First-principles data

Crystal & Space group & Case & Theory & Remark & Result & experiment \\
\hline
TiSiC2 & P-4m2 & -2% uniaxial strain along [001] & MACE-MPA-0 (machine-learned potential) & without LO-TO splitting & highest-frequency Γ mode without LO–TO splitting 623 cm^-1 & - \\
Lu2Si2Se7 & C2/m & - & N12 & - & harmonic average of the effective mass of holes over crystal directions 0.499 mₑ & - \\
hexagonal WSi$_{2}$ & - & +1.6% [11-20] uniaxial strain & PBEsol & without LO-TO splitting & highest-frequency Γ mode without LO–TO splitting 422 cm^-1 & WSi2 (I4/mmm): highest zone-centre phonon 450 cm⁻¹ (film, Raman scattering) \\
KHg2AlS4 & I222 & at 0.5 GPa & PBEsol & without LO-TO splitting & highest-frequency Γ mode without LO–TO splitting 434 cm^-1 & - \\